First-principles data

With SOGGA11, we obtain for CeRbS2 in R-3m, rhombohedral a magnetization M of 0.25 μ_B/atom.
Calculations on ZnFeBaF6 in P312, trigonal with TPSS yield a magnetization M of 0.44 μ_B/atom.
With hybrid DFT (HSE06), we obtain for VCoO3 in Cmcm, orthorhombic a magnetization M of 0.80 μ_B/atom.
With PBEsol+SOC, we obtain for D019 InNi3 ((11-20) plane strained biaxially by +1.5%) a magnetization M of 0.13 μ_B/atom.
With hybrid DFT (HSE06), we obtain for VPt3 in Pm-3m (+1% uniaxial strain along [111]) (remark: doubtful) a magnetization M of 0.33 μ_B/atom. As measured, unstrained VPt3 (Pm-3m) has a saturation moment per atom of 0.025 μB (4.2 K, high-field magnetization to 150 kOe).
Calculations on CuAcTeO6 in P312, trigonal (strained +3.6% in shear between [11-20] and [0001]) with r²SCAN+rVV10 yield a magnetization M of 0.22 μ_B/atom.
With HSE12s, we obtain for Ir3CoNb2 in C2/m, monoclinic a magnetization M of 0.23 μ_B/atom.
Calculations on BaFeO3 in Pm-3m (-0.75% biaxial strain in the (001) plane) with PBEsol+SOC yield a magnetization M of 0.69 μ_B/atom. As measured, unstrained BaFeO3 (cubic perovskite, Pm-3m) has a saturation moment per atom of 0.7 μB (powder, in a saturating field, magnetisation).